First-principles data

At the GGA-PBE level, Na2Ca6BiSbO12 (R-3) shows a calculated band-gap energy of 2.05 eV.
At the GGA-PBEsol level, an atomically thin sheet of MoS₂ (uniaxial strain of +3% parallel to the shortest primitive vector, no Poisson relaxation) shows a VBM depth below vacuum of 5.93 eV.
At the WC level, rock-salt GdS (remark: not the ground state) shows a density of states N(E) averaged over approximately EF ± 0.2 eV of 0.771 states/eV per atom, a mean Fermi speed of 4.620 10⁵ m/s, a spin polarization near the Fermi level of -50.73 % and a maximum spin magnetic moment on a single atom of 6.805 μ_B.
According to SevenNet-0 (machine-learned potential), Nb₂O₅ (I4/mmm) has an E − E(Cmmm) of 87.22 meV/atom.
According to PET-OMat-S (machine-learned potential), Pd₂GeSi (Pmn2₁) ((100)-plane biaxial strain: -1%) has a cell volume per atom of 15.8 Å³ per atom.
According to revPBE, ZnAgZrC₂ (I-4m2) ((001)-plane biaxial strain: -2.4%) has a cell volume per atom of 18.9 Å³ per atom.
According to LDA, CsNa2CuSe2 (P4mm) has a calculated band-gap energy of 0.31 eV.
At the GGA-PBEsol level, CuAgO (Cmcm) ((100)-plane biaxial strain: +3%) shows a cell volume per atom of 13.7 Å³ per atom.
According to GGA-PBE, Cr₂TiHfN₄ (P2/m) (remark: doubtful: it includes the strain energy of another functional's geometry) has an E_f of -1.03 eV/atom.
At the GGA-PBE level, Sc3Ga2AlN6 (Cm) shows a calculated minimum direct energy gap of 2.757 eV.
According to MACE-MPA-0 (machine-learned potential), AgIO₃ (P6₃) has a c11 of 10.27 GPa, a c12 of 18.68 GPa, a c13 of 8.66 GPa, a c33 of 40.53 GPa and a c44 of 1.13 GPa.
At the PBE+U level, FeNaO₂ (C2/m) shows a maximum spin magnetic moment on a single atom of 4.180 μ_B. In the lab, FeNaO2 (β, Pna21) shows an ordered moment of 4.2 μB (for Fe, 290 K).
At the GGA-PBEsol level, CdSO₄ (I-4) (remark: doubtful) shows a directionally averaged hole effective mass (harmonic mean) of 3.748 m0.
According to MACE-MPA-0 (machine-learned potential), stishovite (SiO2) (P42/mnm) (-3.6% uniaxial strain along [110], other dimensions held) has an E(ε) − E(0) of 21.06 meV/atom and a uniaxial stress (tension positive) of -24.30 GPa.
According to GGA-PBEsol, Cd4Zn2SeS5 (P3m1) has an E_f of -0.66 eV/atom.
At the PET-OMat-S (machine-learned potential) level, an atomically thin sheet of Sb₃InSe₂Te₄ (in-plane uniaxial ε = +1.5%, ⊥ shortest lattice translation) shows an E(ε) − E(0) of 1.181 meV/atom and a uniaxial stress (tension positive) of 0.781 N/m.
According to LDA, ReCaH₉ (P6₃/mmc) has a cell volume per atom of 7.7 Å³ per atom.
According to MACE-MPA-0 (machine-learned potential), Ga₃AlSc₂N₆ (Cm) has a cell volume per atom of 10.8 Å³ per atom.
According to LDA, AsTe (Fm-3m) (+0.5% biaxial strain in the (111) plane) has an E(ε) − E(0) of 0.182 meV/atom and a mean biaxial stress (tension positive) of 0.305 GPa.
According to vdW-DF-C09, GaSbBr (P-3m1) (on the lattice of GaSbI) has a density of states N(E) averaged over approximately EF ± 0.2 eV of 0.483 states/eV per atom.
According to WC, WP (P6₃/mmc) (remark: doubtful: it includes the strain energy of another functional's geometry) has an energy relative to the WC-type phase of 67.77 meV/atom.
According to GGA-PBE, PbZrSr₂O₆ (P4mm) (remark: doubtful: it includes the strain energy of another functional's geometry) has an E − E(Amm2) of -1.45 meV/atom.
According to HSE06@PBE, Ge2ZrSiO6 (Pmm2) has a calculated minimum direct energy gap of 3.437 eV.
At the GGA-PBEsol level, CsCl-type NiAl shows a density of states N(E) averaged over approximately EF ± 0.2 eV of 0.413 states/eV per atom, a mean Fermi speed of 7.354 10⁵ m/s, an arithmetic mean of the Voigt and Reuss shear moduli of 78.06 GPa, a Hill Young's modulus EH of 203.7 GPa, a c11 of 222.7 GPa and a c12 of 149.8 GPa. As measured, it has a shear modulus of 71.5 GPa (B2, 298 K), a Young's modulus of 188 GPa (B2, polycrystal, 298 K, stoichiometric), a C11 of 211.5 GPa (single crystal) and a C12 of 143 GPa (B2, single crystal, 298 K).